DFT results

We ran r2SCAN on Ga2Ta (No. 123) and found that its formation energy is -0.07 eV/atom.
When Al4AsSb3 (Pmm2) is calculated with HISS, the calculated band gap is 1.71 eV.
When Ag4Cl5Na (No. 139) (+1.5% uniaxial deformation along [001], cell otherwise fixed) is calculated with rev-vdW-DF2, the calculated band gap is 1.02 eV.
When AlIn2N4Y (No. 111) is calculated with RS-DDH, the calculated band gap is 1.80 eV.
We ran M11-L on K2O (No. 62) and found that its harmonic average of the effective mass of holes over crystal directions is 3.804 m_e.
When Al6As2P3Sb (No. 115) is calculated with r2SCAN, the formation energy is -0.59 eV/atom.
We ran vdW-DF3-opt1 on Ge5Sn (No. 44) (+1.5% equibiaxial strain in (010)) and found that its density of states within about 0.2 eV of the Fermi energy is 0.057 states/eV per atom.
We ran PBEsol on Nb2O9Pb3Sr (No. 164) and found that its mean atomic volume is 15.6 Å^3/atom.
We ran GW (G0W0@HSE06) on AlAs3Ga2InSb (No. 8) (-1% equibiaxial strain in (100)) and found that its calculated direct gap Eg,dir is 1.289 eV.
We ran HSE06 on CsK2ScP2O8 (P-3m1) (-1.2% uniaxial strain along [11-20]) and found that its calculated direct gap Eg,dir is 6.380 eV, its E_strain is 0.862 meV/atom and its uniaxial stress σ (positive in tension) is -1.525 GPa.
We ran PBEsol on Na2SnCl6 (P-31m) and found that its frequency of the highest optical mode at Γ in the computed cell is 295.1 cm^-1.
When AlLiMg2O4 (No. 121) is calculated with DD-r2SCANH, the calculated band gap is 8.10 eV.
We ran M06-SX on OSr (No. 194) and found that its calculated direct gap Eg,dir is 3.805 eV. As measured, OSr (Fm-3m) has a smallest direct gap of 5.79 eV (at X, at an unstated temperature, by optical measurements, on a single crystal).
We ran HSE06 on H5NaRb4 (No. 166) and found that its C13 is 7.01 GPa, its C33 is 26.95 GPa, its C44 is 10.35 GPa, its Poisson's ratio (Hill) is 0.293, its polycrystalline longitudinal elastic wave velocity vl is 2.917 km/s and its polycrystalline shear wave velocity is 1.577 km/s.
When NbWCN (Amm2) is calculated with PBEsol, the mean atomic volume is 10.5 Å^3/atom.
We ran PET-OMat-S (machine-learned potential) on Pd3W (No. 194) (at the lattice parameters of WRh3) and found that its lowest zone-center optical phonon frequency (negative if imaginary) is 76.66 cm^-1.
When Mg2Se5Zn3 (No. 160) is calculated with MACE-MPA-0 (machine-learned potential), the mean atomic volume is 25.1 Å^3/atom.
We ran PET-OMat-S (machine-learned potential) on In5N6Sc (No. 115) and found that its lowest zone-center optical phonon frequency (negative if imaginary) is 63.97 cm^-1.
We ran PBEsol+DMFT on L12 CoNi3 and found that its largest long-lived d-shell local moment in the paramagnetic state is 1.415 μ_B, its largest instantaneous d-shell moment m_inst is 1.796 μ_B and its ratio of the quasiparticle effective mass to the band mass is 3.167.
We ran AK13 on BeCdSn2As4 (I-4) and found that its electron band mass is 0.09 m_e.
We ran PET-MAD-S 1.6+D3(BJ) (machine-learned potential) on AgCuGa2Se4 (No. 121) and found that its B0 is 63 GPa.
When Cd4PbSe5 (No. 82) is calculated with PBEsol, the VRH shear modulus G is 8.42 GPa, the VRH Young's modulus is 23.84 GPa, the C11 is 56.35 GPa, the C12 is 41.48 GPa and the C13 is 43.09 GPa.
When C2V2W (No. 160) is calculated with PBEsol, the ρλ figure of merit for basal-plane transport is 8.520 10⁻¹⁶ Ω m², the (ρλ)_c is 6.047 10⁻¹⁶ Ω m², the Poisson's ratio (Hill) is 0.286, the polycrystalline longitudinal elastic wave velocity vl is 7.052 km/s, the polycrystalline shear wave velocity is 3.858 km/s and the θD^el is 587.6 K.
When In4PBiSb2 (Amm2) is calculated with HSE06, the formation energy is -0.16 eV/atom.